When SrAl2S4 (space group I422) is calculated with r²SCAN, the mean electron effective mass is 0.58 m_e.
We ran HSE on indium aluminum arsenide (In₆AlAs₇) (space group R3m, rhombohedral) (in the In₆AlP₇ lattice) and found that its computed band gap is 1.20 eV.
When hafnium sulfide (Hf₂S) (space group P6₃/mmc, hexagonal) (under biaxial strain of +2.4% in the (10-10) plane, other dimensions fixed) is calculated with r²SCAN, the energy relative to the unstrained cell is 22.69 meV/atom and the mean in-plane stress, positive in tension is 7.336 GPa.
When ordered In₀.₈Ga₀.₂As (space group Imm2, orthorhombic) is calculated with HSE, the computed band gap is 0.43 eV. Experiment gives In0.8Ga0.2As (alloy, zinc blende, F-43m) a band gap of 0.52 eV (film, 300 K, photoluminescence).